Simulation summary

NiRhAs (P4/nmm)
functional: r2SCAN+rVV10
cell volume per atom: 12.9 Å3/atom
experimental value: volume 13.05 Å³/atom (diffraction)

Rb3MoCl6 (R-3)
functional: r2SCAN+U
ρ$_{calc}$: 2.87 g/cm³
signed distance to the hull of all other phases (positive above): -3 meV/atom

TiVP (P$\bar{6}$2m)
functional: DFT-r2SCAN
max. atomic moment: 1.15 μB
saturation magnetization: 0.35 T
magnitude of the spin polarisation of the Fermi-level density of states: 9 %
energy of the lowest non-ferromagnetic order relative to the ferromagnetic state: 47.9 meV per magnetic atom

CaAlRuO5 (C2/c)
functional: DFT-r2SCAN
formation energy: -2.38 eV atom⁻¹

PbSb$_{2}$O$_{6}$ (P$\bar{3}$1m)
functional: DFT-HSE06
calculated E$_{gap}$: 3.34 eV
experimental value: band gap 3.54 eV (powder, UV-vis diffuse reflectance)

TiGeSb (P4/nmm)
functional: DFT-r2SCAN
cell volume per atom: 18.8 Å3/atom
experimental value: volume 18.76 Å³/atom (295 K, diffraction)

PbSnO3 (Fd-3m)
functional: DFT-HSE06
calculated E$_{gap}$: 0.00 eV
experimental value: band gap 2.8 eV (powder, UV-vis diffuse reflectance)

Cs$_{3}$AgI$_{4}$ (P$\bar{4}$2$_{1}$c)
functional: DFT-PBE
formation energy: -1.21 eV atom⁻¹

LiVF$_{3}$ (R$\bar{3}$)
functional: r2SCAN+rVV10
formation energy: -3.09 eV atom⁻¹

B20-type MnGe
functional: DFT-r2SCAN
cell volume per atom: 14.3 Å3/atom

LaAc$_{3}$Fe$_{4}$O$_{12}$ (P4/nbm)
functional: r2SCAN+U
max. atomic moment: 3.91 μB
saturation magnetization: 0.00 T
energy of the lowest non-ferromagnetic order relative to the ferromagnetic state: -271.3 meV per magnetic atom

VFe2Os (F-43m)
functional: DFT-r2SCAN
magnetic moment per atom: 1.27 Bohr magnetons per atom

MnI$_{2}$ (Ibam)
functional: r2SCAN+U+rVV10
formation energy: -0.78 eV atom⁻¹
experimental value: MnI2 (P-3m1): formation enthalpy -58 kcal/mol (298 K)

K$_{3}$La(AsO$_{4}$)$_{2}$ (P2$_{1}$)
functional: DFT-r2SCAN
cell volume per atom: 15.9 Å3/atom

Tl$_{2}$TiOBr$_{4}$ (P4mm)
functional: r2SCAN+rVV10
cell volume per atom: 28.6 Å3/atom

Pb$_{2}$Fe$_{5}$O$_{10}$ (C2/m)
functional: DFT-r2SCAN
remark: the magnetic order is undecided
magnetic moment per atom: 0.28 Bohr magnetons per atom